DFT results

SrAgIn2 (R-3m), (11-20) surface, 9.3 Å film by r²SCAN → average nearest-neighbor distance 2.973 Å, slab thickness between the outermost nuclei 7.319 Å, minimum atomic pair distance r$_{min}$ 2.818 Å
Si$_{2}$Te$_{2}$I (P$\bar{1}$) by HSE06+D3(BJ) → calculated maximum gap around the Fermi energy 1.807 eV, calculated E$_{LUMO}$ − E$_{HOMO}$ 1.807 eV
TiCoPtGa, (100) film, about 10 Å thick by HSE06 → calculated band gap 0.0 eV
V2NiCu (P4/mmm), (110) surface, 7.0 Å film by r²SCAN → average nearest-neighbor distance 2.445 Å, slab thickness between the outermost nuclei 5.252 Å, minimum atomic pair distance r$_{min}$ 2.414 Å
TiTa$_{3}$O$_{6}$ (R$\bar{3}$), neutral interstitial Ta (Ta$_\text{i}$), 40-atom simulation cell, with respect to the elemental phases by PBEsol → formation enthalpy 3.2 eV
rutile vanadium(IV) oxide (P4$_{2}$/mnm), Co on the vanadium site (Co$_\text{V}$), doped with 25% cobalt by r²SCAN → electronic density of states near the Fermi level (within about 0.4 eV) 0.354 states/eV per atom, near-E$_{F}$ spin polarization 84.64 %, total spin moment m$_{s}$ of the cell 1.993 μB, max. atomic spin moment m$_{s}$ 0.775 μB
Mn$_{5}$Co (P$\bar{6}$2m) by MEAM (force field) (remark: without LO-TO splitting) → top zone-centre optical mode 240 1/cm
Ca3N (P63/mcm), O substituting for N, 1 in 6 by r²SCAN → electronic density of states near the Fermi level (within about 0.4 eV) 0.517 states/eV per atom
MnPSe$_{4}$ (C2/m) by GAM (remark: doubtful: it includes the strain energy of another functional's geometry) → E$_{f}$ 0.1 eV/atom
Mg$_{5}$TiIr$_{6}$ (Immm) by PET-OMAD-S (machine-learned potential) → lowest ω$_{opt}$(Γ) (< 0 if imaginary) 64.48 1/cm
V$_{3}$PtN (C2/m) by HSE03 → electronic density of states near the Fermi level (within about 0.2 eV) 0.620 states/eV per atom
SrMg2Ir2, (100) film, about 11 Å thick (on the ordered crystal's own axes), with Rh for the outermost Ir by PBEsol → average nearest-neighbor distance 2.640 Å, height difference Δz between the highest and lowest atoms 8.795 Å, distance from a substituted site to the nearest host atom in the film 2.532 Å
Sc4CoAl3 (P4/mmm), Ir substituting for Co, 1 in 4 by PBEsol → electronic density of states near the Fermi level (within about 0.4 eV) 0.501 states/eV per atom, near-E$_{F}$ spin polarization 2.87 %, total spin moment m$_{s}$ of the cell 2.196 μB, max. atomic spin moment m$_{s}$ 0.918 μB
Si$_{4}$Ge$_{3}$Sn (Pmm2), P on the Si site (P$_\text{Si}$) (next to 4 Ge), 25% phosphorus-substituted, +4.5% equibiaxial strain in (010) ∥ cubic {110} by PBEsol → lattice parameter a 4.187 Å, cell length b 7.789 Å, lattice parameter c 5.907 Å, mean dopant-site bond length (CN = 4) 2.482 Å, volume change per atom -1.019 %
LiCrSe$_{2}$, (11$\bar{2}$0) slab, roughly 7 Å in thickness, corresponding to a {110} face of the cubic parent by PBEsol → total magnetic moment per atom 0.8 μ_B/atom
Ti4CrAlN2 (P-6m2), neutral Cr-on-Al antisite, 32-atom cell by HSE06 (remark: doubtful) → total spin moment m$_{s}$ of the cell 14.09 μB
RbAuI$_{4}$O$_{12}$ (P1) by HISS → calculated maximum gap around the Fermi energy 4.490 eV, calculated E$_{LUMO}$ − E$_{HOMO}$ 4.490 eV [experiment: RbAuI4O12 (C2): band gap 2.5 eV]
Ba$_{5}$GaSi$_{2}$ (I4/mcm), neutral interstitial Si (Si$_\text{i}$), 32-atom host supercell by HSE06 → electronic density of states near the Fermi level (within about 0.4 eV) 0.600 states/eV per atom
Rh2Co3Ni (P3m1), (11-20) surface, 6.4 Å film by PBEsol → surface formation energy 2.7 J/m^2
HfSnPt$_{2}$Se$_{8}$ (P2/m), Cr on the Pt site (Cr$_\text{Pt}$) (site 2 of 2), substitution level 1/4 by HSE06 (remark: doubtful: the moment doesn't fit the electron count, so bands are partly filled on this k-mesh) → calculated maximum gap around the Fermi energy 0.605 eV, calculated E$_{LUMO}$ − E$_{HOMO}$ 0.000 eV, total spin moment m$_{s}$ of the cell 2.75 μB, max. atomic spin moment m$_{s}$ 3.122 μB
NaYSSe (R3m) by PBEsol → lowest ω$_{opt}$(Γ) (< 0 if imaginary) 123.8 1/cm
HgZnTe2 (P1), Bi substituting for Zn (site 1 of 3), 1 in 6 by LDA → calculated maximum gap around the Fermi energy 0.353 eV, calculated E$_{LUMO}$ − E$_{HOMO}$ 0.000 eV
Ge2Si3 (Cm), neutral Ge vacancy (site 4 of 4), 30-atom cell, Ge-rich by PBEsol (remark: doubtful: it relaxed to a cell whose proportions differ from the given one's by over 8%) → formation enthalpy 2.8 eV
MgAgBi (P4/nmm), (001) surface, 6.9 Å film by PET-OMat-S (machine-learned potential) → surface formation energy 0.2 J/m^2
TaPd$_{5}$Al$_{4}$(110) surface (P4/mmm), 4.2 Å thin film by PBEsol (remark: doubtful) → electronic density of states near the Fermi level (within about 0.2 eV) 0.492 states/eV per atom
MgMnVP2O8F2 (P-1), neutral O vacancy (site 3 of 4), 30-atom cell, from the pure elements by PBEsol → formation enthalpy 4.4 eV
zinc gallium oxide (ZnGa$_{2}$O$_{4}$) (Imma), neutral Ga vacancy (V$_\text{Ga}$) (4-fold site), 28-atom simulation cell, with respect to the elemental phases by r²SCAN+rVV10 → formation enthalpy 9.1 eV
Ta$_{4}$CoIr$_{3}$Ge$_{4}$ (Pm) by PET-OMat-S (machine-learned potential) → arithmetic mean of the Voigt and Reuss shear moduli 80.84 GPa, Hill Young's modulus E$_{H}$ 216.5 GPa, highest Γ-point phonon frequency of the simulation cell 282.9 1/cm, TaCoGe–TaIrGe mixing energy (Pnma endmembers as reference) 1.395 meV/atom, ν$_{VRH}$ 0.339, longitudinal wave speed c$_{L}$ in a polycrystal 4.733 km s⁻¹
Pb$_{3}$SSe$_{2}$(010) surface (P2$_{1}$/m), 8.5 Å thin film by TPSS → IP 4.6 eV
CaCuBi(110) surface (F$\bar{4}$3m), 7.0 Å thin film by HSE06 (remark: doubtful: it includes the strain energy of another functional's geometry) → surface formation energy 0.7 J/m^2
YbPt$_{3}$(111) surface (Pm$\bar{3}$m), 4.7 Å thin film by PBEsol → work function φ 4.0 eV
Zr$_{6}$GaBi$_{2}$ (P$\bar{6}$2m) by PET-OMat-S (machine-learned potential) → c$_{44}$ 55.15 GPa, ν$_{VRH}$ 0.292, longitudinal wave speed c$_{L}$ in a polycrystal 4.446 km s⁻¹, v$_{t}$ (polycrystal) 2.411 km s⁻¹, elastic Debye temperature θ$_{D}$ 281.5 K